Calculated properties

At the DFT-r2SCAN level, InGa3N3Sb (Pmm2) shows a density of states within about 0.2 eV of the Fermi energy of 0.118 states/eV per atom. At the DFT-PBE level, Ba2Hf2O5S (I4/mmm) (-2.25% uniaxial strain along [110]) shows an average strain perpendicular to the loading direction of 0.572 %. According to DFT-PBEsol, tetragonal CoRuSi2 (#123) (at 3 GPa) has a cell parameter a of 2.864 angstrom, a c of 5.505 angstrom, a mass density of 7.950 g/cc, a ⟨d_NN⟩ of 2.424 angstrom, a shortest Ru–neighbor distance in the first coordination shell of 2.501 angstrom and a maximum distance from Ru to its first-shell neighbors of 2.864 angstrom. According to DFT-PBE, trigonal titania (TiO2) (#154) has a minimum optical phonon frequency ω_min at the Γ point (imaginary modes negative) of 20.43 cm^-1, an ε_∞ (isotropic average) of 3.657, a static refractive index n(0) averaged over directions of 1.912 and a linear birefringence (e-ray index minus o-ray index) of 0.036. When TiO2 (phase not stated) is measured, the refractive index is 2.7 (in the visible) and the size of the birefringence is 0.287 (single crystal). When TiO2 (rutile, P42/mnm) is measured, the electronic permittivity is 7.37 (weighted mean over directions). At the DFT (LDA) level, monoclinic V2Se5 (#10) (at 3 GPa) shows a density of states within about 0.2 eV of the Fermi energy of 0.798 states/eV per atom, a spin polarisation near the Fermi level of 8.43 % and a maximum local spin moment of 0.334 Bohr magnetons. According to DFT-r2SCAN, tetragonal MoWS6 (#123) (remark: doubtful: it includes the strain energy of another functional's geometry) has a formation enthalpy of -0.02 eV atom⁻¹. According to GFN1-xTB (tight binding), orthorhombic SiGe (#53) (-3% biaxial strain in the (001) plane) has a minimum optical phonon frequency ω_min at the Γ point (imaginary modes negative) of 59.87 cm^-1. At the AM05 level, orthorhombic NiFe3B2 (#42) (+3.38% shear strain between [001] and [100]) shows a net spin moment of 0.99 μB/atom. According to MACE-MPA-0 (machine-learned potential), CuPt-ordered GaInAs2 has a V/N of 26.8 A^3/atom. According to DFT-PBE, trigonal PbSiC2 (#156) (-3% biaxial strain in the (0001) plane) has a strain energy of 28.66 meV/atom and an average in-plane stress (tensile positive) of -11.21 GPa. According to DFT (LDA), orthorhombic Ni3Fe5 (#21) (+2% biaxial strain in the (001) plane) has a net spin moment of 1.88 μB/atom. Experimentally, unstrained Fe0.625Ni0.375 (alloy) has a saturation moment per atom of 1.914 μB (2 K, mean moment, mainly fcc). At the DFT-r2SCAN level, Li2O (Fm-3m) (-1% biaxial strain in the (111) plane) (remark: without LO-TO splitting) shows a maximum zone-center phonon frequency (no LO-TO splitting) of 556 cm^-1. In the lab, unstrained Li2O (antifluorite, Fm-3m) shows a highest zone-centre phonon of 520 cm⁻¹ (powder, Raman spectroscopy). At the DFT (LDA) level, hexagonal Nb2CS (#194) (on the lattice of Zr2CS) (remark: doubtful) shows a density of states within about 0.2 eV of the Fermi energy of 0.547 states/eV per atom. According to DFT-PBEsol, trigonal Al2LaGe2 (#164) (+1.5% biaxial strain in the (0001) plane, other dimensions held) has a minimum optical phonon frequency ω_min at the Γ point (imaginary modes negative) of 96.83 cm^-1. At the PET-OMat-S (machine-learned potential) level, orthorhombic MoTi3Si4 (#47) shows a modulus of rigidity (Hill average) of 49.46 GPa and a VRH-averaged elastic modulus E of 133.1 GPa. According to SevenNet-l3i5 (machine-learned potential), rhombohedral AlGa2InS6 (#146) has a bulk modulus B_0 of 82 GPa.